Compound, Space group, Case, experiment, Theory, Remark, Volume per atom [Å3/atom]
Au1 La2 Li1 O2 S2, "P-4m2, tetragonal", -, -, PBEsol, -, 17.4
ZnSnCl6, R-3, -1.5% biaxial strain in the (0001) plane, -, PBEsol, -, 22.2
NiTiO3, R32, -3% biaxial strain in the (0001) plane, unstrained NiTiO3 (R-3): volume = 10.08 Å³/atom (diffraction), r²SCAN, not the ground state, 9.7
Co2 Ti5, "C2/c, monoclinic", at 5 GPa, -, PBEsol, -, 14.2
AgScS2, P3m1, -, -, WC, -, 20.1
In2 N1 Sc6, "Fm-3m, cubic", -, -, PET-OMat-S (machine-learned potential), -, 20.5
O2 Si1, "Ia-3d, cubic", -0.75% biaxial strain in the (111) plane, unstrained O2 Si1 (P3221): volume = 12.55 Å³/atom (diffraction), non-SCC DFTB (tight binding), -, 16.3
Cu1 Te8 V4, "F-43m, cubic", -, -, PBEsol, -, 23.8
Ag3 Br1 Cl2 Te6, "P1, triclinic", at 6 GPa, -, PBEsol, -, 24.0
Mg2 O1 Sc6, "Fm-3m, cubic", at 1.5 GPa, -, PBEsol, -, 19.9
In3BSb4, Amm2, -, -, MACE-MPA-0 (machine-learned potential), -, 31.2
As2 Ba1 Hf1 O8, "P-3m1, trigonal", -, -, r²SCAN, -, 16.2
Hf4ScGaN2, P-6m2, -, -, r²SCAN, -, 16.4
Hg1 Se1 Te1 Zn1, "C2, monoclinic", P1 order with 67% unlike pairs, -, PBEsol, -, 28.1
La2 S7 Zr2, "Fd-3m, cubic", -, -, HSE06, -, 24.7
In1 Si1 Te3, "P-31m, trigonal", +1% biaxial strain in the (0001) plane, -, SevenNet-l3i5+D3(BJ) (machine-learned potential), -, 31.1
Na3 O4 Ta1, "I-42m, tetragonal", -, -, PBEsol, -, 16.0
Ag1 Pd5, "C2/m, monoclinic", +2% biaxial strain in the (001) plane, -, optB88-vdW, -, 16.2
Pd3 Rh5 Ta1, "Imm2, orthorhombic", -, -, PBEsol, -, 14.2
B2Cl3I3, P-6, -, -, r2SCAN+D3(BJ), -, 35.0
In1 Nb6 Ti1, "Amm2, orthorhombic", -, -, PBEsol, -, 17.8
La2HfN2S2, I4/mmm, -, -, PBEsol, -, 18.3
ordered W1.5Mo0.5Si, "Fmm2, orthorhombic", -1% uniaxial strain along [100], -, PBEsol, -, 14.3
Ag1 Al8 Ir1 Pt4, "P2/m, monoclinic", -, -, optPBE-vdW, -, 16.0
Al3 Ni1, "Pmmm, orthorhombic", -0.8% biaxial strain in the (010) plane, -, PBEsol, -, 13.8
delta-AuSn, P63/mmc, +2% biaxial strain in the (0001) plane, unstrained AuSn (P63/mmc): volume = 22.35 Å³/atom (diffraction), PBEsol+D3(BJ), -, 22.4
Zn4TeSSe2, P1, -, -, PBEsol, -, 22.8
CaNa2Se2, P-3m1, -, -, r²SCAN, -, 25.6
In4 Pt1, "Im-3m, cubic", -, -, PET-OMat-S (machine-learned potential), -, 26.4
Al3 As2 P1, "P-3m1, trigonal", -, -, HSE06, -, 17.3
Au1 C2 Ge1 W4, "P-6m2, hexagonal", -, -, PBEsol, -, 13.4
Ag1 Co1 Mo2, "Pmm2, orthorhombic", -, -, PBEsol, -, 14.1